Crystal, Space group, Case, experiment, Theory, Remark, Result
hcp Zn, -, -, "plasma energy = 10 eV, plasma energy = 10.01 eV", PBE+D3, -, "density of states N(E) averaged over approximately EF ± 0.2 eV 0.177 states/eV per atom; polarization-averaged intraband plasma energy 9.262 eV; basal-plane Drude plasma energy ħω_p 8.530 eV; bare c-axis plasma frequency ωp,c 10.58 eV; bulk resistivity × MFP, directional mean 9.102 10⁻¹⁶ Ω m²; basal-plane resistivity scaling figure of merit (ρ0λ) 10.35 10⁻¹⁶ Ω m²"
ZrCd2Al, Fm-3m, -, -, r²SCAN, -, "density of states N(E) averaged over approximately EF ± 0.2 eV 0.805 states/eV per atom; ⟨vF⟩ 4.353 10⁵ m/s; polarization-averaged intraband plasma energy 5.407 eV; bulk resistivity × MFP, directional mean 9.232 10⁻¹⁶ Ω m²"
TaV2 Laves phase, Fd-3m, "ε_biax = +3% in the (001) plane, all other strains zero", -, GGA-PBE, -, density of states N(E) averaged over approximately EF ± 0.2 eV 1.358 states/eV per atom
AuAg2Sb, P3m1, -, -, GGA-PBE, -, density of states N(E) averaged over approximately EF ± 0.2 eV 0.334 states/eV per atom
alpha-Ge, -, "(001) biaxial strain, ε = -1.5%", -, GFN1-xTB (tight binding), -, density of states N(E) averaged over approximately EF ± 0.2 eV 0.034 states/eV per atom; energy difference ΔE with respect to the unstrained lattice 3.823 meV atom⁻¹; mean in-plane stress (negative in compression) -1.641 GPa
YAg, Pm-3m, -, "C11 = 102.4 GPa (300 K, experiment quoted from Morris et al. 2004), C12 = 54 GPa (300 K, experiment quoted from Morris et al. 2004)", LDA, -, density of states N(E) averaged over approximately EF ± 0.2 eV 0.671 states/eV per atom; ⟨vF⟩ 5.365 10⁵ m/s; shear modulus (VRH average) 33.26 GPa; polycrystalline Young's modulus (Hill) 87.95 GPa; elastic tensor component C11 115.6 GPa; elastic tensor component C12 65.70 GPa
WSi3C4, P3m1, -, -, PW91, -, density of states N(E) averaged over approximately EF ± 0.2 eV 0.221 states/eV per atom
Nb3Ir, Pm-3n, on the lattice of Nb3Au, -, GGA-PBEsol, -, density of states N(E) averaged over approximately EF ± 0.2 eV 0.660 states/eV per atom
rock-salt ZnSe, -, -, -, LDA, doubtful, density of states N(E) averaged over approximately EF ± 0.2 eV 0.296 states/eV per atom
D022 TiAl3, -, -, "shear modulus = 93 GPa (tI8, polycrystal, average of single-crystal constants), Young's modulus = 215 GPa, C11 = 217.7 GPa (tetragonal, single crystal), C12 = 57.7 GPa (tetragonal, single crystal)", GGA-PBEsol, -, density of states N(E) averaged over approximately EF ± 0.2 eV 0.433 states/eV per atom; ⟨vF⟩ 4.697 10⁵ m/s; shear modulus (VRH average) 92.03 GPa; polycrystalline Young's modulus (Hill) 216.5 GPa; elastic tensor component C11 201.6 GPa; elastic tensor component C12 89.37 GPa
B11 ZrAg, -, "+3.6% strain along the [110] axis, no transverse cell relaxation", -, LDA, -, density of states N(E) averaged over approximately EF ± 0.2 eV 0.568 states/eV per atom; ⟨vF⟩ 4.747 10⁵ m/s; energy difference ΔE with respect to the unstrained lattice 16.08 meV atom⁻¹; σ_uniaxial (tensile > 0) 7.247 GPa
TiMoGe2, P4mm, -, -, GGA-PBE, -, density of states N(E) averaged over approximately EF ± 0.2 eV 0.503 states/eV per atom; ⟨vF⟩ 4.898 10⁵ m/s
RuAgPt2, P3m1, -, -, revPBE, -, density of states N(E) averaged over approximately EF ± 0.2 eV 1.142 states/eV per atom; ⟨vF⟩ 3.221 10⁵ m/s
D022 TaAl3, I4/mmm, -, -, r²SCAN, -, "density of states N(E) averaged over approximately EF ± 0.2 eV 0.134 states/eV per atom; polarization-averaged intraband plasma energy 1.904 eV; basal-plane Drude plasma energy ħω_p 1.875 eV; bare c-axis plasma frequency ωp,c 1.960 eV; bulk resistivity × MFP, directional mean 56.30 10⁻¹⁶ Ω m²; basal-plane resistivity scaling figure of merit (ρ0λ) 63.14 10⁻¹⁶ Ω m²"
SrTl, Pm-3m, -, -, vdW-DF, -, density of states N(E) averaged over approximately EF ± 0.2 eV 0.607 states/eV per atom; ⟨vF⟩ 7.789 10⁵ m/s
hexagonal Ag2O, -, -, -, rSCAN, -, density of states N(E) averaged over approximately EF ± 0.2 eV 0.608 states/eV per atom; ⟨vF⟩ 3.762 10⁵ m/s
AuCu3-type ScIn3, -, -, -, AM05, doubtful, density of states N(E) averaged over approximately EF ± 0.2 eV 0.515 states/eV per atom; ⟨vF⟩ 5.844 10⁵ m/s
Ti2CuAl, Pmm2, fixed Ru2CuAl cell, -, r²SCAN, -, "density of states N(E) averaged over approximately EF ± 0.2 eV 1.095 states/eV per atom; ⟨vF⟩ 2.402 10⁵ m/s; polarization-averaged intraband plasma energy 4.094 eV; bulk resistivity × MFP, directional mean 8.977 10⁻¹⁶ Ω m²"
HfPd2Ga, Fm-3m, fixed HfPd2Al cell, -, r²SCAN, -, density of states N(E) averaged over approximately EF ± 0.2 eV 0.536 states/eV per atom; ⟨vF⟩ 4.695 10⁵ m/s
Cu2Al3, P-3m1, "ε_biax = +2% in the (0001) plane, all other strains zero", -, GGA-PBE, -, density of states N(E) averaged over approximately EF ± 0.2 eV 0.278 states/eV per atom
YCu2In, Fm-3m, on the lattice of YAg2In, -, WC, -, density of states N(E) averaged over approximately EF ± 0.2 eV 0.413 states/eV per atom; ⟨vF⟩ 6.610 10⁵ m/s
Ge2SiC, P-4m2, "(001) biaxial strain, ε = +1.5%", -, LDA, -, density of states N(E) averaged over approximately EF ± 0.2 eV 0.059 states/eV per atom
NbPt, P6_3/mmc, fixed NbCu cell, -, r²SCAN+SOC, -, density of states N(E) averaged over approximately EF ± 0.2 eV 0.885 states/eV per atom; ⟨vF⟩ 3.623 10⁵ m/s
WNbAlC, P-6m2, -, -, GGA-PBEsol, -, density of states N(E) averaged over approximately EF ± 0.2 eV 0.386 states/eV per atom; shear modulus (VRH average) 130.5 GPa; polycrystalline Young's modulus (Hill) 323.2 GPa; elastic tensor component C11 361.3 GPa; elastic tensor component C12 89.78 GPa; elastic tensor component C13 153.6 GPa
WMoCV, P3m1, -, -, GGA-PBE, -, density of states N(E) averaged over approximately EF ± 0.2 eV 1.007 states/eV per atom; ⟨vF⟩ 2.593 10⁵ m/s
NbAl2Ir, P4/mmm, -, -, r²SCAN, -, density of states N(E) averaged over approximately EF ± 0.2 eV 0.523 states/eV per atom; ⟨vF⟩ 5.096 10⁵ m/s; shear modulus (VRH average) 78.11 GPa; polycrystalline Young's modulus (Hill) 206.4 GPa; elastic tensor component C11 297.6 GPa; elastic tensor component C12 160.8 GPa
TiTaRhAl, P4mm, -, -, GGA-PBEsol, -, density of states N(E) averaged over approximately EF ± 0.2 eV 0.637 states/eV per atom; ⟨vF⟩ 2.978 10⁵ m/s; shear modulus (VRH average) 86.42 GPa; polycrystalline Young's modulus (Hill) 221.4 GPa; elastic tensor component C11 339.4 GPa; elastic tensor component C12 79.41 GPa
CsCl-type MgLa, -, -, -, GGA-PBE, -, density of states N(E) averaged over approximately EF ± 0.2 eV 0.988 states/eV per atom; ⟨vF⟩ 3.668 10⁵ m/s
hexagonal NbB2, -, "ε_[0001] = +0.5%, uniaxial", -, r²SCAN, -, "density of states N(E) averaged over approximately EF ± 0.2 eV 0.330 states/eV per atom; ⟨vF⟩ 8.529 10⁵ m/s; polarization-averaged intraband plasma energy 8.678 eV; basal-plane Drude plasma energy ħω_p 8.605 eV; bare c-axis plasma frequency ωp,c 8.822 eV; bulk resistivity × MFP, directional mean 6.005 10⁻¹⁶ Ω m²"
A15 Nb3Sb, -, -, -, GGA-PBEsol, doubtful, density of states N(E) averaged over approximately EF ± 0.2 eV 0.482 states/eV per atom
MgAl, Fd-3m, -, -, GGA-PBEsol, -, density of states N(E) averaged over approximately EF ± 0.2 eV 0.422 states/eV per atom; ⟨vF⟩ 9.977 10⁵ m/s
LuLi, Pm-3m, on the lattice of LuAu, -, PBE+D3(BJ), -, "density of states N(E) averaged over approximately EF ± 0.2 eV 0.995 states/eV per atom; ⟨vF⟩ 3.247 10⁵ m/s; polarization-averaged intraband plasma energy 3.980 eV; bulk resistivity × MFP, directional mean 11.91 10⁻¹⁶ Ω m²"